Within PET-OMat-S (machine-learned potential), TaNbCN in Pmm2 is found to have a volume of 11.2 Å³ per atom.
In2Ga3P2As3 in Imm2 was studied in DFT-PBEsol, where its volume equals 23.7 Å³ per atom.
iron in Fm-3m was studied in DFT-r2SCAN (remark: doubtful), where its volume equals 9.9 Å³ per atom. Experimentally, Fe (Fm-3m) has a volume of 11.58 Å³/atom (diffraction).
Within DFT-PBEsol, cubic germanium telluride is found to have a volume of 25.6 Å³ per atom. When it is measured, the volume is 27.27 Å³/atom (diffraction).
In4Ga2As3P3 in P1 was studied in MACE-MPA-0 (machine-learned potential), where its volume equals 26.0 Å³ per atom.
Within DFT-PBE, rutile germanium dioxide in P42/mnm is found to have a volume of 9.8 Å³ per atom. When GeO2 (P42/mnm) is measured, the volume is 9.26 Å³/atom (diffraction).
TlAlPAs in P3m1 was studied in DFT-r2SCAN, where its volume equals 25.0 Å³ per atom.
AlGa3N4 in Cm was studied in DFT-PBE, where its volume equals 11.5 Å³ per atom.
In2Ga2AlAs5 in R3m was studied in PET-OMat-S (machine-learned potential), where its volume equals 26.1 Å³ per atom.
Ba2SrCaTi4O12 in I4/mmm was studied in DFT-r2SCAN, where its volume equals 12.2 Å³ per atom.
Within SevenNet-l3i5 (machine-learned potential), Zn3AlGaO6 in Pm is found to have a volume of 11.2 Å³ per atom.
Within DFT-PBEsol, HZO in Pc is found to have a volume of 11.0 Å³ per atom.
Within PET-OMAD-S (machine-learned potential), periclase (magnesium oxide) is found to have a volume of 9.4 Å³ per atom. In experiments on MgO (Fm-3m), the volume is 9.35 Å³/atom (300 K, diffraction).
Within PET-OMat-S+D3(BJ) (machine-learned potential), zinc-blende GaSb in F-43m is found to have a volume of 28.8 Å³ per atom.
Within AM05, Rb2N2O3Se2S in Pm is found to have a volume of 25.2 Å³ per atom.
TiNb2Co4Al5 in Pm was studied in DFT-r2SCAN, where its volume equals 13.7 Å³ per atom.
Within DFT-PBEsol, TaNb2Ge6 in C222 is found to have a volume of 15.8 Å³ per atom.
Within PET-MAD-S 1.6 (machine-learned potential), Pb5S4Se in I4/mmm is found to have a volume of 27.3 Å³ per atom.
Cu4Zn in I4/m was studied in PET-OMat-S (machine-learned potential), where its volume equals 12.2 Å³ per atom.
AgAl in R-3m was studied in DFT-PBE, where its volume equals 17.0 Å³ per atom.
Pb4SeS3 in Pm-3m was studied in DFT (LDA), where its volume equals 25.1 Å³ per atom.
Within MACE-MPA-0 (machine-learned potential), SnGeBiSb3Te8 in Pm is found to have a volume of 31.7 Å³ per atom.
Within DFT-PBEsol, MgFeF4 in Cmmm is found to have a volume of 11.5 Å³ per atom.
Within PET-OMAD-S+D3(BJ) (machine-learned potential), yttrium oxide in R-3c is found to have a volume of 14.0 Å³ per atom. Experimentally, Y2O3 (Ia-3) has a volume of 15.07 Å³/atom (298 K, diffraction).